How well do first-principles methods describe (H5O2)2(SO4) (P-421c)?

### Volume
| source | value | notes |
|---|---|---|
| r²SCAN+rVV10 | 8.84 Å³/atom | calculated |
| expt. | 9.36 Å³/atom | diffraction |
| expt. | 9.36 Å³/atom | diffraction |